| crystal | space group | system | measured | method | calculated band gap [eV] |
|---|---|---|---|---|---|
| hexagonal WSSe | P-6m2, hexagonal | - | WSSe (P3m1): optical gap = 1.84 eV (film, 1 layer, photoluminescence band centre) | DFT-LDA | 0.50 |
| GeSb2Te4 | - | sheet | - | WC | 0.28 |
| orthorhombic CsGaOS | Pmm2, orthorhombic | - | - | DFT (PBE) | 0.18 |
| Ba2BiTaO6 | R-3 | - | Ba2BiTaO6 (R-3): band gap = 3.2 eV (film, 40 nm, optical absorption) | SCAN | 2.78 |
| MoSSe | - | sheet, on the lattice of GeSSe | - | hybrid DFT (HSE06) | 0.00 |
| orthorhombic niobium oxide Nb2O5 | Pmmn, orthorhombic | - | Nb2O5 (amorphous): band gap = 3.4 eV | HSE06@PBE | 4.11 |
| Si2GeN4 | P21/m | +1% uniaxial strain along [100] | - | HSE06@PBE | 5.39 |
| rhombohedral indium molybdenum oxide In6MoO12 | R-3, rhombohedral | - | - | DFT (r2SCAN) | 2.72 |
| PdIn | Pm-3m | -1.5% uniaxial strain along [001] | unstrained PdIn (B2, Pm-3m): band gap = 0 eV (a metal, no gap) | DFT (PBEsol) | 0.00 |
| cubic scandium indium nitride Sc3InN4 | Pm-3m, cubic | - | - | DFT-LDA | 0.30 |
| trigonal copper gallium aluminum oxide Cu2GaAlO4 | P-3m1, trigonal | +1% uniaxial strain parallel to [11-20] | unstrained CuAl0.5Ga0.5O2 (alloy, R-3m): band gap = 2.84 eV (optical absorption) | GW (G0W0 from PBE) | 2.52 |
| hexagonal niobium molybdenum sulfide NbMo3S8 | P-6m2, hexagonal | - | - | RPBE | 0.00 |
| orthorhombic cesium lead chloride CsPbCl3 | Pnma, orthorhombic | - | - | PBE0@PBE | 4.93 |
| trigonal InGe2BiSe5 | P3m1, trigonal | - | - | hybrid DFT (HSE06) | 0.00 |
| trigonal scandium gallium nitride ScGaN2 | P3m1, trigonal | - | - | DFT-LDA | 2.33 |
| Al2B2N3Sb | Pmm2 | - | - | PBE+D3(BJ) | 0.00 |
| rhombohedral silver indium oxide AgInO2 | R-3m, rhombohedral | at a pressure of 20 GPa | AgInO2 (α, delafossite, R-3m) at ambient pressure: band gap = 1.9 eV | DFT (PBE) | 0.00 |
| cubic Cd4Te3Se | P-43m, cubic | - | - | DFT-LDA | 0.47 |
| ZnCl2 | - | sheet | - | hybrid DFT (HSE06) | 5.82 |
| tetragonal ZrO2 | - | +1.6% strain along [100], no Poisson relaxation | unstrained ZrO2 (tetragonal, P42/nmc): band gap = 5.8 eV | HSE06@PBE | 5.95 |
| Cd2SeTe | P3m1 | +1.6% biaxial strain in the (0001) plane | - | GW (G0W0 from PBE) | 0.86 |
| In4GaSb5 | Cm | -2.4% biaxial strain in the (001) plane | unstrained Ga0.2In0.8Sb (alloy, F-43m): band gap = 0.23 eV (polycrystal, 300 K, electrical and optical) | DFT (PBE) | 0.00 |
| magnetite (Fe3O4) | Fd-3m, cubic | at a pressure of 4 GPa | - | DFT (r2SCAN) | 0.00 |
| monoclinic gallium aluminum nitride GaAlN2 | Cm, monoclinic | +2% equibiaxial strain in (001) | - | DFT (PBE) | 2.53 |
| HfTi3N4 | Pm-3m | on the lattice of Ti3CrN4 | - | DFT (r2SCAN) | 0.00 |
| cubic barium strontium hafnium oxide BaSrHf2O6 | Fm-3m, cubic | - | - | DFT (r2SCAN) | 4.25 |
| monoclinic Ga2Al3Sb2As3 | Cm, monoclinic | - | - | DFT (PBEsol) | 0.82 |
| tetragonal ScPb2SbO6 | P4/mmm, tetragonal | P4/mmm-ordered, unlike-pair fraction 33% | - | DFT (r2SCAN) | 2.05 |
| HfMoN2 | P-6m2 | -1% uniaxial strain along [1-100] | - | DFT (PBE) | 0.00 |
| ScAl3N4 | Pm-3m | at 12 GPa | - | GW (G0W0 from PBE) | 3.49 |
| Mg3Cd3S5Se | P3m1 | +2.25% shear strain between [1-100] and [11-20] | - | HSE06@PBE | 2.49 |
| orthorhombic BaCaHfZrO6 | Pmmm, orthorhombic | in the BaPbHfZrO6 lattice | - | DFT (PBEsol) | 3.32 |